Formula	Symmetry	measured	Method	Remark	Formation energy [eV/atom]
A15 V3Sn	-	formation enthalpy -66.9 kJ/mol (cubic, 298 K)	BEEF-vdW	-	0.0
B20 ReSi	-	formation enthalpy -52.718 kJ/mol	PBE+D3	-	-0.4
Cs2AgVS4	Fddd	-	HSE06+D3	-	-1.1
uranium boride UB4	P4/mbm	formation enthalpy -245.6 kJ/mol, or -0.50909 eV/atom (298 K)	AM05	-	-0.5
wurtzite CdS	P6_3mc	formation enthalpy -161.9 kJ/mol (greenockite, 298.15 K)	r2SCAN+rVV10	-	-0.8
tetragonal CsO2	I4/mmm	formation enthalpy -286.2 kJ/mol (single crystal, 298 K)	DFT (PBEsol)	-	-0.9
perovskite KMgF3	Pm-3m	-	vdW-DF-cx	-	-3.4
spinel Tm2CdS4	-	-	vdW-DF-cx	-	-1.7
YAB (YAl3(BO3)4)	R32	-	RPBE	-	-2.6
B1 KH	-	formation enthalpy -57.74 kJ/mol, or -0.2992 eV/atom (298 K)	vdW-DF2	-	-0.4
rhenium carbide Re2C	P6_3/mmc	-	revPBE	-	0.0
Hg7InS6Cl5	P-1	-	revPBE+D3	-	-0.5
V5Ge3	I4/mcm	formation enthalpy -331.8 kJ/mol (tetragonal, 298 K)	AM05	-	-0.4
PbCrO4	P21/c	formation enthalpy -910 kJ/mol (298 K)	revPBE+D3	D3 may have made this false	-1.7
YAu3	Pmmn	-	HSE06 hybrid DFT	-	-0.7
RbTi2(PO4)3	R-3c	-	BEEF-vdW	-	-2.6
kagome Fe3Sn2	-	-	revPBE+D3	-	-0.1
SmPd2Al3	P6/mmm	-	r2SCAN+rVV10	-	-0.9
B2 RuGa	Pm-3m	formation enthalpy -70.8 kJ/mol, or -0.3669 eV/atom (powder, high-temperature direct synthesis calorimetry)	LAK	-	-0.3
KB3O5	P21/c	K2B6O10 (phase not stated): formation enthalpy -1107.4 kcal/mol, or -2.6679 eV/atom (polycrystal, 298 K, solution calorimetry)	BLYP	-	-2.5
berthierite (FeSb2S4)	-	formation enthalpy -256.2 kJ/mol, or -0.3793 eV/atom (298.15 K, critical compilation of equilibrium and calorimetric data)	vdW-DF3-opt2	-	-0.3
Ba3Cr2O8	R-3m	-	PBE+U	-	-2.6
B2 HfRu	Pm-3m	formation enthalpy -184 kJ/mol (by calorimetry)	HSE06, corrected for spin-orbit coupling	-	-1.0
chalcopyrite CuGaS2	I-42d	-	revTPSS	-	-0.5
DyFeO3 orthoferrite	-	formation enthalpy -1370 kJ/mol (298.15 K, solid-state electrochemical cells and DSC)	HSEsol	-	-2.9
hexagonal NbSi2	-	formation enthalpy -161 kJ/mol (give or take 0.017, at 298 K)	rev-vdW-DF2	-	-0.5
beta-Ba2TiO4	-	formation enthalpy -2243 kJ/mol, or -3.3211 eV/atom (298 K)	MACE-MPA-0 (a learned potential that was trained on PBE), at its own relaxed structure and not DFT's	-	-3.0
covellite CuS	P6_3/mmc	formation enthalpy -53.1 kJ/mol (298 K)	r2SCAN+rVV10	-	-0.3
CdCl2-type NiCl2	R-3m	formation enthalpy -305.5 kJ/mol, or -1.055 eV/atom (CdCl2 type)	revPBE+D3	D3 may have made this false	-0.7
cesium osmium oxide CsOs2O6	Fd-3m	-	optB86b-vdW	-	-1.4
chalcopyrite AgAlSe2	-	-	revPBE	-	-0.6
cubic Laves phase CeAl2	-	formation enthalpy -42 kcal/mol (298 K)	revTPSS	-	-0.4